Simulation summary

HISS+SOC gives orthorhombic HfPtGe (Pnma) an atomic volume of 17 A^3/atom.
DFT (PBEsol) gives orthorhombic MgAlGaGeN<sub>4</sub> (Ima2) an atomic volume of 11 A^3/atom.
PET-MAD-S 1.6 (machine-learned potential) gives L12 UIr<sub>3</sub> an atomic volume of 16 A^3/atom. In the lab, it shows a volume of 16.45 Å³/atom (diffraction).
SevenNet-0+D3(BJ) (machine-learned potential) predicts that monoclinic ordered BaZn<sub>0.5</sub>Cd<sub>0.5</sub>OS (Cm) has an atomic volume of 23 A^3/atom.
r2SCAN+D3(BJ) gives orthorhombic Cs<sub>2</sub>PdBi<sub>2</sub> (Cmcm) an atomic volume of 40 A^3/atom.
DFT (PBEsol) predicts that cubic ScPdNiGa (F-43m) has an atomic volume of 14 A^3/atom.
SevenNet-l3i5 (machine-learned potential) predicts that orthorhombic TiRePd<sub>5</sub>Cu (Immm) has an atomic volume of 15 A^3/atom.
r2SCAN meta-GGA predicts that monoclinic FrK<sub>2</sub>AgAu<sub>2</sub>Bi<sub>2</sub> (C2/m) has an atomic volume of 34 A^3/atom.